1. Rb2AuAgSe2 (C2/m): PBEsol theoretical lowest direct band-gap energy E_dir 1.548 eV
2. AlBN2 (Pmc21), -1% biaxial strain in the (001) plane: r2SCAN theoretical lowest direct band-gap energy E_dir 5.375 eV
3. InGaPSb (P2221): AK13 theoretical lowest direct band-gap energy E_dir 0.618 eV
4. La2Zr2O7 (Fd-3m): PBEsol theoretical lowest direct band-gap energy E_dir 3.888 eV
5. Hg2Zn4S5Se (R3m): CAM-B3LYP theoretical lowest direct band-gap energy E_dir 4.091 eV, GH 29.25 GPa, Young's modulus E in the Hill approximation 76.83 GPa, elastic modulus C11 105.6 GPa, elastic modulus C12 49.67 GPa, elastic modulus C13 43.66 GPa
6. Cu3VS3Se (R3m): revPBE0 theoretical lowest direct band-gap energy E_dir 3.005 eV
7. ScGaCO (R-3m): MS0 theoretical lowest direct band-gap energy E_dir 1.743 eV
8. SrTe (P63/mmc), at 6 GPa: PBEsol theoretical lowest direct band-gap energy E_dir 1.514 eV; vs experimental value: SrTe (Fm-3m) at ambient pressure: smallest direct gap = 3.6 eV (optical spectroscopy)
9. Sr3Ga3Ge2SbO14 (P321), +1.5% biaxial strain in the (0001) plane: GW (G0W0 from r2SCAN) theoretical lowest direct band-gap energy E_dir 5.598 eV
10. CaTaNO2 (P4mm): WC theoretical lowest direct band-gap energy E_dir 1.500 eV; vs experimental value: CaTaNO2 (orthorhombic perovskite, Pnma): band gap = 2.4 eV (powder, diffuse reflectance)
11. LiCa2AsO (P4/mmm), on the lattice of LiCa2PO: r2SCAN50 theoretical lowest direct band-gap energy E_dir 3.212 eV
12. LiTaIrAl (F-43m), at p = 4 GPa: HSE06 theoretical lowest direct band-gap energy E_dir 2.104 eV
13. Ba3AlO4F (I4/mcm): r2SCAN+D3(BJ)-ATM theoretical lowest direct band-gap energy E_dir 4.508 eV
14. Sn2Pt2S7Te (Cm), +5.4% shear strain between [001] and [010]: HSE06 theoretical lowest direct band-gap energy E_dir 1.403 eV, E_strained − E_unstrained 4.913 meV atom⁻¹, shear stress 1.256 GPa
15. Ba2LaTaO6 (R-3), -2.4% biaxial strain in the (10-10) plane: AM05 theoretical lowest direct band-gap energy E_dir 3.743 eV
16. Ga2SeTe2 (Imm2): LC-ωPBE theoretical lowest direct band-gap energy E_dir 6.563 eV; vs experimental value: Ga2SeTe2 (defect zincblende, vacancies without long-range order, F-43m): band gap = 1.27 eV (optical transmission and reflectance)
17. Ga2Al3P3Bi2 (Imm2): LDA (remark: doubtful: the gap is so narrow that the bands may be crossed or inverted) theoretical lowest direct band-gap energy E_dir 0.097 eV
18. Mg2ZnO3 (Immm): HSE12s theoretical lowest direct band-gap energy E_dir 3.468 eV
19. BaAs (P-62m): HSE06 theoretical lowest direct band-gap energy E_dir 1.139 eV
20. In5Ga2As7 (R3m): HSE06 theoretical lowest direct band-gap energy E_dir 0.379 eV
21. Fr2NbOF5 (I4mm), -3% uniaxial strain along [100]: HSE06 theoretical lowest direct band-gap energy E_dir 6.274 eV
22. Rb2InBiI6 (R-3), with the lattice vectors of Cs2InBiI6: HSE06 theoretical lowest direct band-gap energy E_dir 1.559 eV
23. HfZr2TiO8 (Pm): DSH theoretical lowest direct band-gap energy E_dir 7.452 eV
24. MgCdHgTe3 (P-4m2): DD-r2SCANH theoretical lowest direct band-gap energy E_dir 1.622 eV